We ran revTPSS on MnPtSn (P4_2/mmc) and found that its theoretical energy band gap is 0.00 eV. We ran r2SCAN+rVV10 on C15 HfNi2 (Fd-3m) and found that its DOS within ~0.2 eV of EF is 0.553 states/eV per atom. We ran DFT (r2SCAN) on tin(IV) oxide (I-42d) and found that its volume per atom is 22.4 A^3/atom. When SnO2 (P42/mnm) is measured, the volume is 11.92 Å³/atom (diffraction). We ran PBE+D3(BJ) on sodium lanthanum disulfide (I4_1/amd) (initial structure: Fdd2) (remark: doubtful: it includes the strain energy of another functional's geometry) and found that its formation energy is -2.00 eV atom⁻¹.